Simulation summary

| compound | symmetry | case | functional | computed band-gap energy [eV] | expt. |
|---|---|---|---|---|---|
| bixbyite gadolinium oxide | - | - | HSE | 5.15 | band gap = 5.4 eV (at an unstated temperature) |
| orthorhombic bismuth chromite | - | - | HSE | 3.31 | BiCrO3 (C2/c): band gap = 2.7 eV (approximate value) |
| RhW7S16 (rhodium tungsten sulfide) | P1 | - | HSE06+D3 | 0.00 | - |
| scheelite-type hafnium germanate | - | - | DD-r²SCANH with spin-orbit coupling | 7.23 | - |
| LuBi3O6 (lutetium bismuth oxide) | R-3 | - | r²SCAN | 2.72 | - |
| ZnInAsTe | Pmn21 | - | r²SCAN+rVV10 | 0.86 | - |
| Eu2Si | Pnma | - | HSEsol | 0.17 | - |
| YFeH4 (yttrium iron hydride) | Cmcm | - | HSE | 0.14 | - |
| MgTiN2 (magnesium titanium nitride) | R-3m | - | DD-RSH-CAM | 1.41 | - |
| intermetallic UFeGa5 | P4/mmm | - | r²SCAN | 0.00 | band gap = 0 eV (a metal, no gap) |
| BiO2 | C2/c | - | HSE | 2.25 | optical gap = 2.0 eV (at an unstated temperature) |
| Zn2SnO4 | Pbam | - | HSE | 3.18 | - |
| Li2SrSnTe4 (lithium strontium tin telluride) | I-42m | - | r²SCANh | 1.30 | - |
| Cu3Mn(IO3)6 | P-1 | - | r²SCAN | 0.00 | - |
| MgZnSn2As4 (magnesium zinc tin arsenide) | I-4 | - | evGW0 | 1.11 | - |
| LaMgPdSi2 | I-4m2 | - | r²SCAN | 0.00 | - |
| Ag2SiTeS2 | Imm2 | - | HSE | 1.72 | - |
| Y3BiS6 (yttrium bismuth sulfide) | P21/m | - | HSE | 2.04 | - |
| Ca8Mn15SnSb16 | Cm | - | HSE | 0.44 | - |
| Ti3Si (titanium silicide) | P63/mmc | - | r²SCAN | 0.00 | - |
| scheelite calcium tungstate | - | - | HSE | 5.68 | - |
| GdLuO3 | Pnma | - | HSE | 6.08 | - |
| In2AlSb3 | I-4m2 | - | HSE | 0.93 | - |
| CuAuIn2Te2Se2 | C2 | - | r²SCAN+rVV10 | 0.00 | - |
| ScSbS3 | Pnma | - | HSE | 2.20 | - |
| CaNi27Si26 (calcium nickel silicide) | Pm-3m | - | r²SCAN | 0.00 | - |
| PbZr15O32 (lead zirconium oxide) | P1 | - | G0W0 with spin-orbit coupling | 4.12 | - |
| ArRh34S30 | Pm-3m | no spin | r²SCAN | 0.00 | - |
| Sc3GeSe2 | C2/m | - | r²SCAN+rVV10 | 0.00 | - |
| SrAlSiN3 | Pmn21 | - | DD-RSH-CAM with spin-orbit coupling | 5.36 | - |
| BaTe2O6 | Cmcm | - | evGW0 | 4.24 | - |
| Cu2ZnSiSe3S | Cm | - | HSE | 1.78 | - |